Computed values

Calculations on BaCrO2 in Cmcm, #63 with r2SCAN+U+rVV10 yield a volume per atom of 16.7 A^3/atom.
With r²SCAN, we obtain for MnZnSi2As4 in I-4 a volume per atom of 22.0 A^3/atom.
With r2SCAN+D4, we obtain for Bi3Al2Te3I2Br7 in Cm, #8 a volume per atom of 37.9 A^3/atom.
Calculations on Na4MgNi3O8 in R-3m, #166 with r²SCAN yield a volume per atom of 9.8 A^3/atom.
Calculations on AcNi2Sn2 in P21/m, #11 (non-spin-polarized) with r²SCAN yield a volume per atom of 21.3 A^3/atom.
Calculations on Fe5CoP2 in C2, #5 with r²SCAN yield a volume per atom of 11.3 A^3/atom.
Calculations on Na2CuTaSe4 in Fddd, #70 with HSE06 yield a volume per atom of 27.2 A^3/atom.
With r2SCAN+rVV10, we obtain for Tl2AuAsSe4 in I-42m a volume per atom of 26.5 A^3/atom.
With r2SCAN+rVV10, we obtain for KCrSe in P4/nmm, #129 a volume per atom of 24.1 A^3/atom.
With r²SCAN, we obtain for MgFeSiO4 in Imma, #74 a volume per atom of 9.7 A^3/atom.
With r2SCAN+rVV10, we obtain for ReO2Cl2 in I4/mmm, #139 a volume per atom of 19.5 A^3/atom.
In experiments on La2O2Te (I4/mmm), the volume is 22.26 Å³/atom (diffraction). With r²SCAN, we obtain for La2O2Te in P-3m1, #164 a volume per atom of 22.7 A^3/atom.
With r²SCAN, we obtain for NiPtAl3 in P21/m, #11 a volume per atom of 14.8 A^3/atom.
With r2SCANh, we obtain for YAgS2 in I41md, #109 a volume per atom of 22.0 A^3/atom.
Calculations on MS2-LiB in P63/mmc, #194 with PBE yield a volume per atom of 11.3 A^3/atom.
When CaLu2O4 (Pnma) is measured, the volume is 13.29 Å³/atom (diffraction). Calculations on CaLu2O4 in Cmcm, #63 with PBE yield a volume per atom of 13.7 A^3/atom.
Calculations on K2W3Mo3Se6 in Pm, #6 with r²SCAN yield a volume per atom of 23.6 A^3/atom.
Calculations on NaAlP8 in P-1, #2 with r2SCAN+rVV10 yield a volume per atom of 19.4 A^3/atom.
With r2SCANh, we obtain for LiYCl4 in I41/a, #88 a volume per atom of 22.5 A^3/atom.
With r²SCAN, we obtain for TlCo2PtO6 in P312 a volume per atom of 14.4 A^3/atom.
With r²SCAN, we obtain for Mn4FeCl10 in Pnnm, #58 a volume per atom of 21.8 A^3/atom.
As measured, NaCrS2 (R-3m) has a volume of 17.67 Å³/atom (4 K, diffraction). Calculations on NaCrS2 in R3m, #160 with PBE yield a volume per atom of 18.1 A^3/atom.
Calculations on TiFeCo3Al3 in R3m, #160 with PBE yield a volume per atom of 11.9 A^3/atom.
With r2SCAN+rVV10, we obtain for Ni5V2O8F4 in P-1 a volume per atom of 10.8 A^3/atom.